{"compound": "Pb2HgCl6", "space_group": "P-62m", "method": "HSE", "calculated band gap [eV]": 3.25}
{"compound": "O11Re2Th2", "space_group": "I4/mmm", "method": "r²SCAN", "calculated band gap [eV]": 1.45}
{"compound": "Au4In3Sn", "space_group": "Pmm2", "method": "r²SCAN", "calculated band gap [eV]": 0.00}
{"compound": "ZnHfN2", "space_group": "P3m1", "method": "DD-r2SCANH with spin-orbit coupling", "calculated band gap [eV]": 3.50}
{"compound": "C4CuNa3", "space_group": "R-3m", "method": "DD-r2SCANH with spin-orbit coupling", "calculated band gap [eV]": 5.09}
{"compound": "Cu2NaSe4V", "space_group": "P1", "method": "HSE", "calculated band gap [eV]": 1.59}
{"compound": "Cs2WO2F4", "space_group": "C2/m", "method": "r2SCANh", "calculated band gap [eV]": 3.81}
{"compound": "MnPdAc2O6", "space_group": "R-3", "method": "r2SCAN+U", "calculated band gap [eV]": 0.62}
{"compound": "CrO2", "space_group": "Pnma", "method": "r²SCAN", "calculated band gap [eV]": 0.00}
{"compound": "FePSc", "space_group": "Pnma", "method": "r²SCAN", "calculated band gap [eV]": 0.00}
{"compound": "Mg3I2Cl4", "space_group": "Cmce", "method": "HSE", "calculated band gap [eV]": 5.66}
{"compound": "CrF2", "space_group": "P21/c", "method": "r2SCANh", "calculated band gap [eV]": 2.95}
{"compound": "Lu3N2O4Ta", "space_group": "P21", "method": "HSE", "calculated band gap [eV]": 4.32}
{"compound": "BCuS3Sr", "space_group": "C2/m", "method": "r²SCAN", "calculated band gap [eV]": 1.68}
{"compound": "As4F2O13Zr2", "space_group": "C2", "method": "r2SCAN+rVV10", "calculated band gap [eV]": 4.95}
{"compound": "LaN3W", "space_group": "R3c", "method": "HSE", "calculated band gap [eV]": 2.03, "observed": "band gap = 1.2 eV (powder)"}
{"compound": "CaRuSi", "space_group": "P4/nmm", "method": "r2SCAN+rVV10", "calculated band gap [eV]": 0.00}
{"compound": "B2Mo2Ru3Ta3", "space_group": "Amm2", "method": "r²SCAN", "calculated band gap [eV]": 0.00}
{"compound": "Ba2GdRuO6", "space_group": "Fm-3m", "method": "r²SCAN", "calculated band gap [eV]": 1.02}
{"compound": "MnNa2O4", "space_group": "Fddd", "method": "r2SCAN+U", "calculated band gap [eV]": 0.63}
{"compound": "Li2O2Zn", "space_group": "P3221", "method": "r²SCAN", "calculated band gap [eV]": 3.10}
{"compound": "alpha-CsReO4", "space_group": "I41/amd", "method": "HSE", "calculated band gap [eV]": 5.87}
{"compound": "BrF2K", "space_group": "P4/mmm", "method": "HSE", "calculated band gap [eV]": 3.07}
{"compound": "Cl3MnTl", "space_group": "P4/mbm", "method": "r2SCAN+U", "calculated band gap [eV]": 4.34}
{"compound": "Br2CsFGe", "space_group": "Cm", "method": "r²SCAN", "calculated band gap [eV]": 2.45}
{"compound": "Ba2BeP2", "space_group": "Pmmn", "method": "r2SCAN+rVV10", "calculated band gap [eV]": 0.00}
{"compound": "LuO(OH)", "space_group": "Pca21", "method": "HSE", "calculated band gap [eV]": 6.05}
{"compound": "Cl3P", "space_group": "Pnma", "method": "DD-r2SCANH", "calculated band gap [eV]": 6.64}
{"compound": "CoPSe", "space_group": "Pca21", "method": "HSE", "calculated band gap [eV]": 1.72}
{"compound": "BiHf2NaO6", "space_group": "R3", "method": "HSE", "calculated band gap [eV]": 4.34}
{"compound": "Tl2AgBSe4", "space_group": "P-1", "method": "HSE", "calculated band gap [eV]": 1.62}
{"compound": "I2InLi", "space_group": "I4/mcm", "method": "HSE", "calculated band gap [eV]": 1.13}